Simulation summary

tetragonal NbNi₁₅Sb₄ [#123] / DFT (r2SCAN) / K_0 190 GPa
tetragonal Sr₂TeF₂ [#139] / G0W0 from r2SCAN, before the exciton / theoretical E_g (G0W0, no excitonic correction) 4.16 eV
double perovskite NiMnSc₂O₆ (113̄) / r2SCAN+U / surface energy γ 1.6 J m-2
cubic CoIn₄ [#229] / DFT (r2SCAN) / K_0 62 GPa
orthorhombic Sc₃Co₂Al₉ [#71], double counting: fixed, bands: r2scan, kelvin: 600 / r2SCAN+DMFT at 600 K with a fixed double counting, paramagnetic / DMFT bandgap E_g in the PM phase 0.0 eV / m*/m_DFT from DMFT 1.16 / Sommerfeld parameter γ per f.u. in dynamical mean-field theory (DMFT) 11.3 mJ/(mol K²) / long-lived local magnetic moment (DMFT) 0.10 μ_B / instantaneous on-site magnetic moment m_inst (DMFT) 1.336 μ_B
orthorhombic Ga₂Te₂Se [#44] / hybrid DFT (HSE06) / theoretical energy gap 1.9 eV; vs measured: Ga2Te2Se (defect zincblende with ordered vacancy planes, F-43m): band gap = 1.22 eV (optical transmission and reflectance)
tetragonal CaMn₂SnO₆ [#86] / r2SCAN+U / largest local moment 4.08 μ_B / saturation magnetisation μ_0M_s 0.84 T / abs(P(E_F)) 100 % / energetic preference for ferromagnetism over the lowest-lying alternative ordering 9 meV per magnetic atom
CoNi [P-6m2] / PBEsol+DMFT at 600 K with a fixed double counting, paramagnetic / DMFT bandgap E_g in the PM phase 0.0 eV / m*/m_DFT from DMFT 2.26 / Sommerfeld parameter γ per f.u. in dynamical mean-field theory (DMFT) 37.6 mJ/(mol K²) / largest single-axis instantaneous local moment from dynamical mean-field theory 1.66 μ_B / max. long-lived local moment m_z (DMFT, PM phase) 0.94 μ_B
SrMnO2 [P2/c] / DFT (r2SCAN) / theoretical min. direct gap 1.91 eV
tetragonal Sr₂Cu₂CoO₂S₂ [#139] / DFT (r2SCAN) / V/N 16 Å³ per atom; vs measured: volume = 15.68 Å³/atom (diffraction)
Au7ZnAl2 [I4/mmm] / DFT (r2SCAN) / total magnetic moment per atom 0.0 Bohr magnetons per atom
orthorhombic Ti₂ZnN [#63] / DFT (r2SCAN) / heat of formation -1.2 eV atom⁻¹
hexagonal Nb₂Ni₃Ge [#194] / DFT (r2SCAN) / total magnetic moment per atom 0.5 Bohr magnetons per atom
rhombohedral Y₂NiRu₃ [#166] / DFT (r2SCAN) / K_0 166 GPa
monoclinic HgP [#12] / DFT (r2SCAN) / calculated density 7.75 g/cm³ / E_hull (compound itself excluded from the hull) 83 meV/atom / E_coh per atom 1.85 eV atom⁻¹
rhombohedral PaUC₂ [#166] / DFT (r2SCAN) / heat of formation -0.4 eV atom⁻¹
monoclinic Th₂C₂Se [#15] / the RPA on the volume (on r2SCAN's orbitals) / RPA equilibrium volume 19.79 Å³ per atom
trigonal Ti₃CrGaGe₃ [#162] / DFT (r2SCAN) / calculated density 6.49 g/cm³ / E_hull (compound itself excluded from the hull) 210 meV/atom / E_coh per atom 4.32 eV atom⁻¹ / density of states at the Fermi level 0.73 per eV per atom
NbCu2 [P6/mmm], (11-22) surface / DFT (r2SCAN) / surface energy γ 2.3 J m-2
C5H11PN2F4 [P-1] / r2SCAN+rVV10 / K_0 15 GPa
cubic FeCo₇ [#229] / DFT (r2SCAN) / K_0 207 GPa
triclinic KNaS₂O₇ [#2] / r2SCAN+rVV10 / heat of formation -1.8 eV atom⁻¹
trigonal Ca₁₀(PO₄)₆Se [#147] / DFT (r2SCAN) / shear modulus 45 GPa / E-modulus 116 GPa
monoclinic Hf₅ZrN₅ [#12] / DFT (r2SCAN) / K_0 247 GPa